Ag2Cu2O3 in I41/amd, at 3 GPa
functional: DFT (r2SCAN)
volume: 13 Å³ per atom
experiment: Ag2Cu2O3 (I41/amd) at ambient pressure: volume 13.22 Å³/atom (diffraction)

cubic perovskite BaNbO3 in No. 221, +1% (110) biaxial strain
functional: rMS-RPBEl
calculated band gap E_g: 0.0 eV